DFT results

With r2SCAN, we obtain for MnAu4 (I4/m) a largest atomic moment of 4.29 μB, a magnetisation of 0.60 T, a size of the spin polarisation at Fermi level of 5 % and a lead of parallel spins over the best other order of 21 meV per magnetic atom. Experimentally, MnAu4 (I4/m) has an ordered moment of 4.15 μB (for Mn, ordered alloy) and a net moment of 0.82 μB/atom (at 4 K, by SQUID magnetometry, on a polycrystal).
With r2SCAN, we obtain for Ga2 Gd1 Pt1 (No. 63) (remark: the magnetic order is undecided) a largest atomic moment of 7.09 μB, a magnetisation of 1.13 T, a size of the spin polarisation at Fermi level of 25 % and a lead of parallel spins over the best other order of 0.0 meV per magnetic atom.
Calculations on Fe1 Li7 O24 Ta8 (No. 1) with HSEsol (remark: the magnetic order is undecided) yield a largest atomic moment of 3.08 μB and a magnetisation of 0.00 T.
Calculations on Li1 O5 V2 (No. 31) with r2SCAN+U yield a largest atomic moment of 0.64 μB, a magnetisation of 0.00 T and a lead of parallel spins over the best other order of -16 meV per magnetic atom.
Calculations on In7 O28 V8 W1 (No. 5) with r2SCAN+U yield a largest atomic moment of 1.30 μB, a magnetisation of 0.22 T and a lead of parallel spins over the best other order of 1 meV per magnetic atom.
Calculations on Nb1 Ni1 (No. 166) with r2SCAN+rVV10 (remark: the magnetic order is undecided) yield a largest atomic moment of 0.55 μB, a magnetisation of 0.10 T, a size of the spin polarisation at Fermi level of 7 % and a lead of parallel spins over the best other order of 0.0 meV per magnetic atom.
With r2SCAN+U, we obtain for Cu7InCr8O32 (P-1) (remark: the magnetic order is undecided) a largest atomic moment of 0.73 μB, a magnetisation of 0.08 T, a size of the spin polarisation at Fermi level of 86 % and a lead of parallel spins over the best other order of -1 meV per magnetic atom.
With r2SCAN, we obtain for Cu1 Te4 V2 (No. 6) a largest atomic moment of 1.94 μB, a magnetisation of 0.24 T, a size of the spin polarisation at Fermi level of 41 % and a lead of parallel spins over the best other order of 9 meV per magnetic atom.
Calculations on Cr1 Li4 O6 Ti1 (No. 5) with r2SCAN+U (remark: the magnetic order is undecided) yield a largest atomic moment of 1.67 μB, a magnetisation of 0.23 T and a lead of parallel spins over the best other order of 0.0 meV per magnetic atom.
Calculations on MnRu4Ga3 (I4/mmm) with OFR2 (remark: the magnetic order is undecided) yield a largest atomic moment of 2.55 μB, a magnetisation of 0.00 T, a size of the spin polarisation at Fermi level of 0.00 % and a lead of parallel spins over the best other order of -5 meV per magnetic atom.
With r2SCAN, we obtain for Cr5 V4 (No. 139) a largest atomic moment of 2.03 μB.
With r2SCANh, we obtain for Bi8Ga16WS31 (P1) a largest atomic moment of 2.20 μB and a magnetisation of 0.03 T.
With r2SCAN, we obtain for Co5Sn7 (I4mm) a largest atomic moment of 0.90 μB, a magnetisation of 0.00 T, a size of the spin polarisation at Fermi level of 0.00 % and a lead of parallel spins over the best other order of -22 meV per magnetic atom.
Calculations on Mg3 O6 Ru1 (No. 148) with r2SCAN yield a largest atomic moment of 1.25 μB, a magnetisation of 0.22 T, a size of the spin polarisation at Fermi level of 100 % and a lead of parallel spins over the best other order of 43 meV per magnetic atom.
Calculations on F48 Ga7 Rh1 Ti8 (No. 2) with r2SCAN+U (remark: the magnetic order is undecided) yield a largest atomic moment of 0.73 μB, a magnetisation of 0.12 T and a lead of parallel spins over the best other order of 0.0 meV per magnetic atom.
Calculations on CoMoC2O4N2H8 (P21/c) with r2SCAN (remark: the magnetic order is undecided) yield a largest atomic moment of 2.54 μB, a magnetisation of 0.20 T and a lead of parallel spins over the best other order of -1 meV per magnetic atom.
Calculations on Co10 Ge3 O16 (No. 166) with r2SCAN+U yield a largest atomic moment of 2.62 μB, a magnetisation of 0.47 T and a lead of parallel spins over the best other order of -37 meV per magnetic atom.
Calculations on Hf1 O6 V2 (No. 136) with r2SCAN+U yield a largest atomic moment of 0.84 μB, a magnetisation of 0.24 T and a lead of parallel spins over the best other order of 11 meV per magnetic atom.
With r2SCAN, we obtain for Fe1 Hf8 Sb5 Ti2 (No. 97) (remark: the magnetic order is undecided) a largest atomic moment of 2.51 μB, a magnetisation of 0.08 T, a size of the spin polarisation at Fermi level of 20 % and a lead of parallel spins over the best other order of 1 meV per magnetic atom.
Calculations on Ca2 Fe1 O6 Sb1 (No. 14) with r2SCAN+U yield a largest atomic moment of 4.02 μB, a magnetisation of 0.00 T and a lead of parallel spins over the best other order of -23 meV per magnetic atom.
Calculations on Mn1 Pt6 Sc1 (No. 123) with r2SCAN (remark: the magnetic order is undecided) yield a largest atomic moment of 4.12 μB, a magnetisation of 0.44 T, a size of the spin polarisation at Fermi level of 15 % and a lead of parallel spins over the best other order of 4 meV per magnetic atom.
Calculations on Cu3 In1 O6 (No. 65) with r2SCAN+rVV10 yield a largest atomic moment of 0.92 μB, a magnetisation of 0.00 T and a lead of parallel spins over the best other order of -52 meV per magnetic atom.
With PBE0, we obtain for Ba17Ca9MnO27 (P3m1) (remark: the magnetic order is undecided) a largest atomic moment of 3.92 μB and a magnetisation of 0.06 T.
With r2SCAN+U, we obtain for Ca3Fe4V6O24 (P-1) a largest atomic moment of 3.98 μB, a magnetisation of 0.00 T and a lead of parallel spins over the best other order of -10 meV per magnetic atom.
Calculations on Mg1 O10 V4 (No. 2) with r2SCAN+U (remark: the magnetic order is undecided) yield a largest atomic moment of 0.69 μB, a magnetisation of 0.13 T and a lead of parallel spins over the best other order of 0.0 meV per magnetic atom.
With r2SCAN, we obtain for åkermanite-type Sr2CuSi2O7 a largest atomic moment of 0.69 μB, a magnetisation of 0.00 T and a lead of parallel spins over the best other order of -4 meV per magnetic atom.
Calculations on Ti2NbO5 (C2/m) with r2SCAN yield a largest atomic moment of 0.38 μB, a magnetisation of 0.00 T and a size of the spin polarisation at Fermi level of 0.00 %.
With r2SCAN, we obtain for ZnSc3N2 (P63/mmc) a largest atomic moment of 0.03 μB, a magnetisation of 0.02 T and a size of the spin polarisation at Fermi level of 26 %.
With r2SCAN+rVV10, we obtain for Ba2 Ga1 Ni2 (No. 164) (remark: the magnetic order is undecided) a largest atomic moment of 0.04 μB, a magnetisation of 0.05 T and a size of the spin polarisation at Fermi level of 4 %.
With r2SCAN, we obtain for Zr3Al2N (P4132) (remark: the magnetic order is undecided) a largest atomic moment of 0.07 μB, a magnetisation of 0.06 T and a size of the spin polarisation at Fermi level of 30 %.
With HSE06, we obtain for pyroxene CaCoGe2O6 a largest atomic moment of 2.64 μB, a magnetisation of 0.00 T and a lead of parallel spins over the best other order of -3 meV per magnetic atom. In experiments on it, the ordered moment is 3.28 μB (for Co, 1.4 K, neutron powder diffraction).
With r2SCAN, we obtain for Cd8 Nb1 P32 Si16 Zn7 (No. 5) a largest atomic moment of 1.27 μB and a magnetisation of 0.03 T.